Calculated properties

Q: What does DFT-PBE give for ScTaO4 in Cmc2_1, #36?
A: The computed energy gap is 3.4 eV.

Experiment gives bulk ZrGeTe4 (Cmc21) a band gap of 0.5 eV (photoresponse onset).
Q: What does DFT-HSE06 give for a freestanding sheet of ZrGeTe4 in Cmc2_1, #36 (1 layer)?
A: The computed energy gap is 1.3 eV.